Calculations on V2GaB [P63/mmc] with DFT-LDA yield a volume of 11.9 Å^3/atom.
With DFT (PBEsol), we obtain for Ga4AlNP4 [P1] a volume of 17.9 Å^3/atom.
With DFT (r2SCAN), we obtain for BaV2SnO6 [P4/mmm] a volume of 11.8 Å^3/atom.
Calculations on GaCoPdHf [F-43m] with rMS-RPBEl yield a volume of 15.2 Å^3/atom.
Experimentally, unstrained TiOCl (Pmmn) has a volume of 17.06 Å³/atom (diffraction). With rev-vdW-DF2, we obtain for titanium(III) oxychloride (TiOCl) [Pmmn] (-0.75% uniaxial strain along [010]) a volume of 16.1 Å^3/atom.
With hybrid DFT (HSE06), we obtain for PdRuHf2P2 [Pmm2] a volume of 17.4 Å^3/atom.
In experiments on unstrained CoO (Fm-3m), the volume is 9.68 Å³/atom (diffraction). With rigid-ion Morse (force field), we obtain for rock salt cobalt(II) oxide [Fm-3m] (+0.8% biaxial strain in the (110) plane) (remark: not the ground state) a volume of 9.7 Å^3/atom.
With DFT (PBEsol), we obtain for SnCd5SeTe5 [Pm] a volume of 30.5 Å^3/atom.